LDA predicts that Sr4ICl7 in #6 (remark: doubtful) has a harmonic average of the effective mass of holes over crystal directions of 1.358 m_e.
r2SCAN gives the cobalt palladium silicide CoPd6Si in #123 a magnetic moment per atom of 0.0 μB/atom.
PBEsol gives PdAuSn8 intermetallic in #21 (remark: doubtful: it includes the strain energy of another functional's geometry) a heat of formation of -0.2 eV/atom.
PBE gives GeHfO4 in Cmmm an atomic volume of 11 Å³/atom. In the lab, GeHfO4 (I41/a) shows a volume of 10.34 Å³/atom (diffraction).
rSCAN predicts that fluorite MgF2 in Fm-3m (-3% uniaxial strain along [110], other dimensions held) (remark: without LO-TO splitting) has a highest-frequency Γ mode without LO–TO splitting of 448 cm^-1. Experimentally, unstrained MgF2 (rutile, P42/mnm) has a highest zone-centre phonon of 511.2 cm⁻¹ (single crystal, 300 K, Raman spectroscopy).
r2SCAN gives rock-salt YSb in #225 (at 1.5 GPa) an atomic volume of 29 Å³/atom. When YSb (Fm-3m) at ambient pressure is measured, the volume is 29.28 Å³/atom (diffraction).
PBEsol gives KInS2 in R-3m an atomic volume of 24 Å³/atom. When KInS2 (C2/c) is measured, the volume is 27.91 Å³/atom (diffraction).
SevenNet-l3i5 (machine-learned potential) predicts that RuFeS4 in P2/m has a Hill-averaged shear modulus G_H of 65.38 GPa, a Young's modulus E in the Hill approximation of 171.1 GPa, a Poisson's ratio ν_H in the Hill approximation of 0.308, a polycrystalline longitudinal sound velocity of 6.580 km s⁻¹, a transverse elastic wave velocity in the polycrystal of 3.463 km s⁻¹ and a Debye temperature from elastic wave velocities of 473.0 K.
PBEsol predicts that Al5B2P7 in #44 (ε_biax = +1.5% in the (001) plane) has a d_max from B to its first coordination shell of 2.135 angstrom and a lattice strain perpendicular to the (001) planes of -1.263 %.
PBE+D3(BJ)-ATM gives YScSi2O7 in #5 (uniaxially strained by +2% along [100]) an atomic volume of 12 Å³/atom.
HSEsol gives the tungsten molybdenum oxide WMoO4 in #187 a calculated band gap of 1.1 eV.
PBE0 gives the scandium bismuth iron oxide ScBi2FeO6 in #146 (ε_biax = +1% in the (0001) plane) a highest spin moment of any atom of 4.198 μB.
HSE06@PBE gives the gallium aluminum nitride Ga3AlN4 in #156 (uniaxially strained by -1% along [0001]) a calculated E_g^dir of 3.485 eV. Experiment gives Ga3AlN4 (alloy, P63mc) a band gap of 3.95 eV (film, 106 nm, 300 K, spectroscopic ellipsometry).
LDA predicts that Ga4Se3S in #187 (remark: doubtful: it includes the strain energy of another functional's geometry) has a total energy minus that of the P3m1 configuration in which 17% of pairs are unlike of 0.148 meV/atom.
PBEsol gives VCuI2F in #12 (at 3 GPa) (remark: doubtful: differences from other cells or methods may come from unequal k-meshes, smearings or other settings) a highest spin moment of any atom of 1.839 μB.
WC predicts that the potassium titanium sulfide KTiS2 in #166 has a magnetic moment per atom of 0.2 μB/atom.
PET-MAD-S 1.6+D3(BJ) (machine-learned potential) gives alpha-CsPbBr3 an atomic volume of 41 Å³/atom. As measured, it has a volume of 40.45 Å³/atom (diffraction).
GW (G₀W₀@PBEsol) gives ScIn2GaN4 in P3m1 a calculated band gap of 1.3 eV.
Stillinger-Weber (force field) gives Hg3ZnS3Se in #6 (remark: without LO-TO splitting) a highest-frequency Γ mode without LO–TO splitting of 414 cm^-1.
GFN1-xTB (tight binding) predicts that TiSi5N8 in I-4 has a Hill-averaged shear modulus G_H of 80.74 GPa, a Young's modulus E in the Hill approximation of 213.5 GPa, a C11 of 275.6 GPa, a C12 of 167.6 GPa and a C13 of 159.7 GPa.
GLLB-SC gives O3-LiCoO2 (ε_biax = -1.5% in the (11-20) plane) (remark: doubtful) a harmonic average of the effective mass of holes over crystal directions of 3.722 m_e.
PBEsol gives CSi2O6 in #21 a heat of formation of -2.0 eV/atom.
PBEsol predicts that the manganese silicide Mn5Si3 in #193 (ε_biax = +1.5% in the (0001) plane) has a lattice strain perpendicular to the (0001) planes of -0.866 %.
TPSS gives the yttrium erbium vanadium oxide YErV2O8 in #82 (ε_biax = +3% in the (001) plane) a highest spin moment of any atom of 2.824 μB.